Computed values

1. rutile osmium(IV) oxide, under biaxial strain of +2% in the (001) plane: PET-OMAD-S (machine-learned potential) (remark: without LO-TO splitting) maximum zone-center phonon frequency (no LO-TO splitting) 661 1/cm; vs lab value: unstrained OsO2 (P42/mnm): highest zone-centre phonon 725 cm⁻¹ (single crystal, 295 K, Raman)
2. trigonal MgBe$_{2}$N$_{2}$ [#164], 1.5 GPa: DFT-PBEsol (remark: without LO-TO splitting) maximum zone-center phonon frequency (no LO-TO splitting) 800 1/cm
3. AlB2-type YB2 [P6/mmm], -1% uniaxial strain along [11-20]: DFT (LDA) (remark: without LO-TO splitting) maximum zone-center phonon frequency (no LO-TO splitting) 663 1/cm
4. LiScS2 [R-3m], at 4 GPa: DFT-PBEsol (remark: without LO-TO splitting) maximum zone-center phonon frequency (no LO-TO splitting) 383 1/cm
5. table salt (NaCl): DFT-PBEsol (remark: doubtful; without LO-TO splitting) maximum zone-center phonon frequency (no LO-TO splitting) 174 1/cm; vs lab value: NaCl (Fm-3m): highest zone-centre phonon 164 cm⁻¹ (film, far-infrared transmission)
6. tetragonal InB$_{3}$P$_{4}$ [#115]: GFN1-xTB (tight binding) (remark: without LO-TO splitting) maximum zone-center phonon frequency (no LO-TO splitting) 707 1/cm
7. tetragonal Al$_{2}$AsSb [#115]: DFT-PBEsol (remark: without LO-TO splitting) maximum zone-center phonon frequency (no LO-TO splitting) 355 1/cm
8. theta-TaN [P-6m2], +0.75% uniaxial strain along [1-100]: PET-OMat-S (machine-learned potential) (remark: without LO-TO splitting) maximum zone-center phonon frequency (no LO-TO splitting) 527 1/cm
9. wurtzite ZnS [P63mc], +0.75% biaxial strain in the (0001) plane: DFT (LDA) (remark: without LO-TO splitting) maximum zone-center phonon frequency (no LO-TO splitting) 346 1/cm; vs lab value: unstrained ZnS (F-43m): highest zone-centre phonon 278 cm⁻¹ (at 16 K, by Raman scattering)
10. cadmium(II) telluride (CdTe), 3 GPa: DFT-PBEsol (remark: without LO-TO splitting) maximum zone-center phonon frequency (no LO-TO splitting) 158 1/cm; vs lab value: CdTe (F-43m) at ambient pressure: highest zone-centre phonon 141 cm⁻¹ (Raman scattering)
11. antifluorite dilithium selenide, under uniaxial strain of -2% in the [111] direction: DFT-PBEsol (remark: without LO-TO splitting) maximum zone-center phonon frequency (no LO-TO splitting) 365 1/cm
12. aluminium arsenide (AlAs): DFT-PBEsol (remark: without LO-TO splitting) maximum zone-center phonon frequency (no LO-TO splitting) 349 1/cm; vs lab value: highest zone-centre phonon 363 cm⁻¹ (zinc blende, Raman)